Measurements on Y2Ti2O7 (Fd-3m) find a density of 5030 kg/m³ and a bulk modulus of 170.7 GPa (single crystal, resonant ultrasound spectroscopy). According to DFT (r2SCAN), Y2Ti2O7 (space group C2/m) has a shear modulus of 37.9 GPa, a Young's modulus of 104 GPa, a Poisson ratio of 0.36, a density of 3.95 g/cm³, a hydrostatic bulk modulus of 125 GPa and a universal anisotropy index of 1.2.
At the r2SCAN+rVV10 level, Fr2SnCl6 (space group Fm-3m) shows an electron effective mass of 0.61 electron masses.
According to DFT (r2SCAN), C₂H₈CaO₆P₂ (space group C2/c, no. 15) has a r2SCAN gap without the coupling of 6.26 eV.
At the DFT (r2SCAN) level, Ta₄VMo₅ intermetallic (space group P4/mmm, no. 123) shows a width of hyperbolic range of 0.00 eV and a mean interband ε2 from 800 to 2500 nm of 31.
At the DFT (r2SCAN) level, ScMnAsO (space group P4/nmm, no. 129) shows a hole mass (in the ab plane) of 0.49 m_e and a hole mass (along c) of 26 m_e.
At the r2SCAN+rVV10 level, Rb₃Np₃ZrSe₈ (rubidium neptunium zirconium selenide) (space group R-3m, no. 166) shows an electron density of states mass of 0.36 m_e, an effective density of conduction states at 300 K of 5.4e+18 per cm³, a distance to the next conduction band of its spin of 0.20 eV, a distance to the conduction bottom of the other spin of 0.31 eV, a hole mass of 1.2 m_e and a hole density of states mass of 1.9 m_e.
At the hybrid DFT (HSE06) level, Rb2ThMo3O12 (space group C2/c) shows a calculated band gap of 5.0 eV.
At the DFT (r2SCAN) level, BaPtAs2 (space group Cmcm) shows a colour CIELAB (L*) of 72, a colour CIELAB (a*) of 3, a colour CIELAB (b*) of 7 and a colour CIELAB (C*) of 8.
According to r2SCAN+U, LaY₃Cr₄O₁₂ (lanthanum yttrium chromium oxide) (space group Pm, no. 6) has a field gradient Vzz (La) of -11.0 ×10²¹ V/m², a field gradient's asymmetry (La) of 0.45, a quadrupole coupling size (La) of 54.8 MHz and a highest NQR line (La) of 11.5 MHz.
At the DFT (r2SCAN) level, Sr₂RuRhSi₂ (strontium ruthenium rhodium silicide) (space group P-4m2, no. 115) shows a site moments (Sr) of 0.06 μB.
According to DFT (r2SCAN), SrAg2AlS4 (space group I222) has a quadrupole coupling size (S) of 13.9 MHz and a highest NQR line (S) of 7.90 MHz.
According to DFT (r2SCAN), Sc₄Co₅Al intermetallic (space group P4/mmm, no. 123) has a shear modulus of 71.1 GPa, a Young's modulus of 175 GPa, a Poisson ratio of 0.23, a density of 5.67 g/cm³, a hydrostatic bulk modulus of 108 GPa and a universal anisotropy index of 0.12.
At the DFT (r2SCAN) level, Ag4Te2S (space group C2/m) shows a resistivity times mean free path along worst axis of 147 ×10⁻¹⁶ Ω m².
At the DFT (r2SCAN) level, Co₃Rh₂Ga₈ intermetallic (space group Cmmm, no. 65) shows an absorption of a small sphere in water (400 to 700 nm) of 20 μm²/μm³ and an absorption of a small sphere in water (700 to 1350 nm) of 5.2 μm²/μm³.
According to DFT (r2SCAN), Sr₂MgCu₄Sn₃ intermetallic (space group P-4m2, no. 115) has a states at Fermi level with spin-orbit coupling of 0.41 per eV per atom.
At the DFT (r2SCAN) level, Cs₂PoOF₄ (space group Cmcm, no. 63) shows a field gradient Vzz (F) of 7.08 ×10²¹ V/m² and a field gradient's asymmetry (F) of 0.31.
According to r2SCAN+U, InUCl₆ (indium uranium chloride) (space group R-3, no. 148) has a formation energy of -1.7 eV per atom.
At the r2SCAN+rVV10 level, Cs₂HF (space group R-3m, no. 166) shows a calculated band gap of 3.7 eV.
According to r2SCAN+rVV10, CePu2I6 (space group C2/m) has a nearest neighbours (Pu–I) of 3.15 Å and a nearest neighbours (Ce–I) of 3.20 Å.
According to DFT (r2SCAN), La8RhGa2 (space group C2/m) has a bulk modulus of 37 GPa.
At the hybrid DFT (HSE06) level, Ag₂Te₂Se (space group C2/m, no. 12) shows a calculated band gap of 0.0 eV.
According to hybrid DFT (HSE06), PbRuF₅ (lead ruthenium fluoride) (space group C2/c, no. 15) has a sizes of the largest moments within atomic spheres (Ru) of 0.65 μB.
According to r2SCAN+U+rVV10, TlCoCl4 (space group P-1) has a field gradient Vzz (Tl) of 5.54 ×10²¹ V/m², a field gradient's asymmetry (Tl) of 0.65, a field gradient Vzz (Co) of 15.5 ×10²¹ V/m², a field gradient's asymmetry (Co) of 0.20, a quadrupole coupling size (Co) of 158 MHz and a highest NQR line (Co) of 33.6 MHz.
According to DFT (r2SCAN), HfOsGe (hafnium osmium germanide) (space group P-62m, no. 189) has a wavelength (dip in reflectance) of 650 nm and a reflectance (dip in reflectance) of 39 %.
At the DFT (r2SCAN) level, Mg₂WCo₅B₂ (magnesium tungsten cobalt boride) (space group P4/mbm, no. 127) shows a states at Fermi level with spin-orbit coupling of 0.46 per eV per atom and a cohesive energy with spin-orbit coupling of 4.72 eV/atom.
At the r2SCAN+U level, SrLa₂Mn₂O₇ (strontium lanthanum manganese oxide) (space group I4/mmm, no. 139) shows a field gradient Vzz (Sr) of 3.52 ×10²¹ V/m², a field gradient's asymmetry (Sr) of 0.00, a quadrupole coupling size (Sr) of 26.0 MHz, a highest NQR line (Sr) of 4.33 MHz, a field gradient Vzz (La) of -15.9 ×10²¹ V/m² and a field gradient's asymmetry (La) of 0.00.
At the hybrid DFT (HSE06) level, Ru₆Ga₅Sb (ruthenium gallium antimonide) (space group Immm, no. 71) shows a calculated band gap of 0.0 eV.
At the DFT (r2SCAN) level, ReP4 (space group Pbca) shows a gap slope with pressure of 8.2 meV/GPa, a calculated gap slope with log volume of -1.35 eV, a calculated least direct gap slope with log volume of -1.71 eV and a hydrostatic bulk modulus of 164 GPa.
According to DFT (r2SCAN), BiCuMo₂O₈ (bismuth copper molybdenum oxide) (space group P1, no. 1) has a distance to the next valence band of 0.56 eV.
According to DFT (r2SCAN), YFe₂P₂ (yttrium iron phosphide) (space group I4/mmm, no. 139) has a permittivity at 633 nm (ε1) of 0.99 and a permittivity at 633 nm (ε2) of 17.
At the r2SCAN+rVV10 level, TaHI6 (space group P-1) shows an electrons per atom (filled shells, Ta 5d) of 3.6, an electrons per atom (filled shells, H 1s) of 0.7, a band centre from the valence band top (filled shells, H 1s) of -5.53 eV, an electrons per atom (filled shells, I 5p) of 5.1 and a band centre from the valence band top (filled shells, I 5p) of -1.97 eV.
At the r2SCAN+U level, GdCu3Mn4O12 (space group Im-3) shows a formation energy of -1.8 eV per atom.